Simulation summary

| Compound | Symmetry | System | Method | Remark | Volume [Å³ per atom] | expt. |
|---|---|---|---|---|---|---|
| CsLaGe2O6 | P4/mmm | - | SevenNet-0 (machine-learned potential) | - | 12.3 | - |
| LiLa$_2$FeO$_6$ | R$\bar{3}$ | +0.75% uniaxial strain parallel to [0001] | SevenNet-0 (machine-learned potential) | not the ground state | 11.7 | - |
| monoclinic Cd2SSeTe3Zn3 | Cm | Cm configuration, 67% heteroatomic pairs | PET-MAD-S 1.6 (machine-learned potential) | - | 27.9 | - |
| C$_{16}$H$_{20}$S$_2$ | P$\bar{1}$ | pressure: 4 GPa | r2SCAN+D3(BJ) | - | 7.6 | - |
| hcp Ni | P63/mmc | -3% biaxial strain in the (10-10) plane | DFT-r2SCAN | - | 10.2 | unstrained Ni (Fm-3m): volume 10.94 Å³/atom (293 K, diffraction) |
| SrSnO$_3$ | Imma | pressure: 2.5 GPa | DFT-HSE06 | - | 13.1 | SrSnO3 (Pnma) at ambient pressure: volume 13.13 Å³/atom (diffraction) |
| NpCl$_3$ | P6$_3$/m | +1.5% uniaxial strain parallel to [0001] | AM05+U | - | 25.6 | unstrained NpCl3 (P63/m): volume 25.36 Å³/atom (diffraction) |
| Ba$_3$MnO$_4$ | R$\bar{3}$c | - | rigid-ion Morse (force field) | doubtful: it relaxed to a cell whose proportions differ from the given one's by over 8% | 19.3 | - |
| CO$_2$-III | - | +1.2% uniaxial strain parallel to [100] | PET-OMAD-S+D3(BJ) (machine-learned potential) | - | 15.0 | unstrained CO2 (Pa-3): volume 14.82 Å³/atom (150 K, diffraction) |
| rhombohedral ScCuO$_2$ | - | - | DFT-HSE06 | - | 12.9 | volume 12.75 Å³/atom (diffraction) |
| Ir$_2$TeSeF$_2$ | P3m1 | P3m1-type order, 50% pairs of dissimilar atoms | rev-vdW-DF2 | - | 17.7 | - |
| Ag$_2$B$_2$S$_3$Se | P1 | P1-type order, 40% pairs of dissimilar atoms | DFT-HSE06 | - | 16.8 | - |
| TaMoCo$_5$Pt | Amm2 | - | DFT-PBEsol | - | 12.0 | - |
| MgLa$_2$Cu$_3$Al$_4$ | P$\bar{4}$m2 | (100) plane strained biaxially by -3.6% | DFT-PBEsol | - | 18.6 | - |
| Hf$_2$Zr$_3$Se$_4$Te$_6$ | Cm | -4.5% uniaxial strain parallel to [100] | r2SCAN+D3(BJ) | - | 28.4 | - |
| Au2ClF3 | C2 | - | r2SCAN+D3(BJ) | - | 17.2 | - |
| Ru$_3$Ni$_5$ | Cmmm | - | MACE-MPA-0 (machine-learned potential) | - | 12.1 | - |
| RbKZnS | F$\bar{4}$3m | - | MS-B86bl | - | 33.1 | - |
| Co$_3$AgPd$_2$Sb$_6$ | R$\bar{3}$ | - | PET-OMat-S (machine-learned potential) | - | 19.4 | - |
| Mg$_2$ZnHgSe$_4$ | Cm | +2% uniaxial strain parallel to [100] | MACE-MPA-0 (machine-learned potential) | - | 27.4 | - |
| TiSn$_3$S$_2$Se$_4$Te$_2$ | P3m1 | - | r2SCAN+D3(BJ) | - | 24.8 | - |
| Au$_2$CuIn | I4/mmm | - | MS1 | - | 16.5 | - |
| C$_2$H$_6$Zn | P2$_1$/c | pressure: 2 GPa | r2SCAN+D3(BJ) | - | 8.0 | C2H6Zn (P21/c) at ambient pressure: volume 10.61 Å³/atom (150 K, diffraction) |
| Hg$_2$Zn$_5$S$_7$ | I$\bar{4}$m2 | (001) plane strained biaxially by -2% | Stillinger-Weber (force field) | - | 20.9 | - |
| ZrTiPd$_2$Si$_2$ | P$\bar{4}$m2 | P$\bar{4}$m2-type order, 33% pairs of dissimilar atoms | PET-OMat-S (machine-learned potential) | - | 18.9 | - |
| Pt3Ni3Ge4 | Cm | at 10 GPa | DFT-PBEsol | - | 13.7 | - |
| Hf$_2$Si | I4/mcm | - | DFT-HSE06 | - | 18.4 | - |
| MgZnSc$_4$Se$_8$ | F$\bar{4}$3m | (001) plane strained biaxially by +0.5% | DFT-PBEsol | - | 23.8 | - |
| Ge$_3$S$_2$Te$_4$ | P3m1 | pressure: 3 GPa | r2SCAN+rVV10 | - | 23.4 | - |
| Fe$_3$Pd$_3$Ni$_2$ | Pmmm | - | DFT-PBEsol | - | 12.5 | - |
| Hf$_3$In$_2$ | R$\bar{3}$m | pressure: 2 GPa | rSCAN | - | 21.2 | - |
| C$_4$Cl$_6$ | R$\bar{3}$m | pressure: 4.5 GPa | MACE-MPA-0+D3(BJ) (machine-learned potential) | - | 17.9 | - |